First-principles data

Crystal	Space group	System	Method	Remark	ω_max(Γ) [cm⁻¹]	measured
rhombohedral Ge3 N8 Si2 Sn1	R3m	-	DFT (r2SCAN)	without LO-TO splitting	972	-
Cd2ZnTe3	P3m1	+0.5% biaxial strain in the (0001) plane	SevenNet-0 (machine-learned potential)	without LO-TO splitting	157	-
hexagonal In1 Sc1 Zr1	P63/mmc	-	PET-OMat-S (machine-learned potential)	without LO-TO splitting	223	-
GeSi11	P3m1	-	DFT (r2SCAN)	without LO-TO splitting	509	-
tetragonal Fe3 Zn1	P4/mmm	-	DFT (r2SCAN)	without LO-TO splitting	284	-
rhombohedral Al1 B1 Ga3 P5	R3m	-1.5% uniaxial strain along [11-20]	DFT (PBEsol)	without LO-TO splitting	703	-
orthorhombic As1 Pd1 Sb1	Pmn21	-	PET-OMat-S (machine-learned potential)	doubtful: it relaxed to a cell whose proportions differ from the given one's by over 8%; without LO-TO splitting	208	-
HfMoGe	Pnma	+1.5% uniaxial strain along [010], other dimensions held	DFT (PBEsol)	without LO-TO splitting	304	-
tetragonal C4 Ge1 Pb5	I-4m2	+1% biaxial strain in the (001) plane	DFT (r2SCAN)	without LO-TO splitting	500	-
monoclinic Cd1 Hg1 S4 Zn2	Cm	at 6 GPa	Stillinger-Weber (force field)	without LO-TO splitting	484	-
tetragonal Ba3 Ca1 Mg2	P4/mmm	-	PET-OMAD-S (machine-learned potential)	without LO-TO splitting	157	-
FeNi4	Immm	-	DFT (r2SCAN)	without LO-TO splitting	280	-
Ba2PCl	R-3m	-	AM05	without LO-TO splitting	222	-
tetragonal Ag2 Cs3 I1	P4/mmm	-	DFT (r2SCAN)	without LO-TO splitting	71	-
cubic O4 W2 Zn1	Fd-3m	-0.75% biaxial strain in the (111) plane	DFT (r2SCAN)	without LO-TO splitting	759	-
cubic Hg1 Mg3 Te4	P-43m	at 8 GPa	PET-OMat-S (machine-learned potential)	without LO-TO splitting	316	-
Al5InAs6	P-31m	-3% uniaxial strain along [1-100]	PET-OMat-S (machine-learned potential)	without LO-TO splitting	279	-
Ta3NbMo2C6	P3m1	-	DFT (PBEsol)	without LO-TO splitting	692	-
rhombohedral Al1 B3 Ga1 N5	R3m	-	PET-MAD-S 1.6 (machine-learned potential)	without LO-TO splitting	1255	-
trigonal C3 Nb1 Si1 W1	P3m1	+0.8% biaxial strain in the (10-10) plane	DFT (PBEsol)	without LO-TO splitting	723	-
Ca4LaB3O10	Cm	at 5 GPa	DFT (r2SCAN)	without LO-TO splitting	1368	-
tetragonal Al2 Ge1 Mg1 N4	I-42m	-	DFT (PBEsol)	without LO-TO splitting	716	-
monoclinic Ag2 Rb2 S4 Th1	C2/m	on the lattice of K2Ag2ThS4	DFT (r2SCAN)	without LO-TO splitting	295	-
Tl2Ga2S3Te	P3m1	at 1.5 GPa	r2SCAN+D3(BJ)	without LO-TO splitting	286	-
tetragonal As1 In2 N1	P4/mmm	at 6 GPa	DFT (PBEsol)	without LO-TO splitting	284	-
BN	F-43m	-	PBEsol+D3	without LO-TO splitting	1087	highest zone-centre phonon = 1056 cm⁻¹ (zinc blende (cubic), Raman scattering)
TiCr2Mn	F-43m	-	hybrid DFT (HSE06)	without LO-TO splitting	343	-
trigonal Ag1 Au2 Sr1 Zn2	P-3m1	-	MACE-MPA-0 (machine-learned potential)	without LO-TO splitting	148	-
laitakarite (Bi4Se3)	R-3m	+3% biaxial strain in the (0001) plane	vdW-DF3-opt1	without LO-TO splitting	148	-
zinc-blende MgTe	-	-	DFT (r2SCAN)	without LO-TO splitting	239	MgTe (phase not stated): zone-centre TO phonon = 235 cm⁻¹ (300 K, Raman spectroscopy)
trigonal Hf1 Ir2 Sc2	P-3m1	-	DFT (PBEsol)	without LO-TO splitting	258	-
orthorhombic C4 Mo3 W1	Pmm2	-	DFT (PBEsol)	without LO-TO splitting	688	-